First-principles data

## ordered GaP₀.₇₅As₀.₂₅ [No. 121]
r2SCAN results
volume: 20.8 Å³ per atom

## MgCu2-type V₂Zr, biaxial ε∥ = -3.6%, (001) plane
PET-OMAD-S (machine-learned potential) results
volume: 15.6 Å³ per atom
experiment: unstrained V2Zr (Fd-3m): volume = 17.09 Å³/atom (diffraction)